PBE gives a (0001) film of Ag (about 7 Å thick) a work function of 4.55 eV.
PBE+D3(BJ) gives an isolated sheet of hexagonal indium monotelluride (No. 194) (2 layers) an ionization energy of 5.06 eV.
PBE predicts that tetragonal BaPbTi2O6 (No. 99) has a volume of 14.3 Å³/atom.
r2SCAN predicts that monoclinic Hf5NbC6 (0 1 0) (No. 12) (14.7 Å film) has a work function of 3.32 eV.
PBE0@PBE gives an isolated sheet of delta-gallium selenide (No. 186) (2 layers) a computed band gap of 2.87 eV. In the lab, GaSe (P63mc) shows a band gap of 3.5 eV (film, 1 layer, 77 K, scanning tunnelling spectroscopy).
PBEsol gives LiZnPTe4 (I-4) a hole mass (harmonic mean over directions) of 0.476 m_e.
PBE predicts that orthorhombic Zn2Hg2S3Se (No. 25) has an elastic Debye temperature of 217.2 K.
PBE+D3(BJ) predicts that β-molybdenum ditelluride has a mean spacing of the layers of 6.583 Å.
PBE gives α-titanium (11-20) (No. 194) (8.8 Å film) a work function of 3.21 eV. Measurements on Ti (P63/mmc) find a work function of 4.33 eV (approximate).
LDA predicts that neutral In_Ga in a sheet of ordered In0.5Ga0.5Se (48-atom cell, from the pure elements) (remark: doubtful: it includes the strain energy of another functional's geometry) has a formation energy of 0.05 eV.
r²SCAN+D4 predicts that cotunnite-type calcium hydride (1 0 0) (14.8 Å film) has an electron affinity of 2.03 eV.
PBE gives NiAs-type platinum monobismuthide (11-20) (No. 194) (4.3 Å film) (remark: doubtful: it includes the strain energy of another functional's geometry) a surface energy of 0.49 J/m2.
r2SCAN gives monoclinic Te11Se (No. 5) (remark: doubtful: it includes the strain energy of another functional's geometry) a formation energy of 0.04 eV/atom.
PBEsol gives vanadium substituting for Ti (site 1 of 2) in rhombohedral WTi3C4 (No. 166) (8.33% V) a lattice constant a of 3.033 Å, a lattice constant c of 29.85 Å, a mean distance from the doped site to its 6 nearest neighbours of 2.115 Å and a change in volume per atom of -0.713 %.
PBEsol gives a (110) film of FeCo (about 8 Å thick, with Mo for the outermost Co) a net magnetic moment of 1.36 μB/atom.
PBE+D3(BJ) gives tetragonal BiOBr (P4/nmm) a static dielectric constant of 40.3.
PBEsol gives Cd_Al in orthorhombic Hf4Al3 (No. 65) (1 in 12) a density of states within about 0.4 eV of the Fermi level of 0.510 states/eV per atom.
BLYP predicts that orthorhombic In2AlPAs2 (0 1 0) (No. 44) (18.7 Å film) has an ionization energy of 4.69 eV.
PBE gives Sb_Te in rhombohedral CdHgSTe (No. 160) (1 in 7) (remark: doubtful) a net spin moment of the cell of 0.232 μB and a largest spin moment on one atom of 0.095 μB.
r2SCAN gives cubic rhenium trioxide a lattice constant a of 3.765 Å. When ReO3 (Pm-3m) is measured, a = 3.748 Å (cubic).
PBEsol predicts that a neutral Zn vacancy in MgZnSiO4 (I212121) (28-atom cell, from the pure elements) has a formation energy of 6.59 eV.
r2SCAN predicts that PtPd3Ge4 (Cmc21) has a formation energy of -0.45 eV/atom.
PBEsol predicts that Al substituting for Ni in CoNiIn2 (P4/mmm) (25% Al) has a density of states within about 0.4 eV of the Fermi level of 0.573 states/eV per atom, a spin polarisation near the Fermi level of -23.67 %, a net spin moment of the cell of 2.25 μB and a largest spin moment on one atom of 0.691 μB.
PBE gives 2H delafossite AuAlO2 (11-20) (5.9 Å film) an ionization energy of 5.27 eV.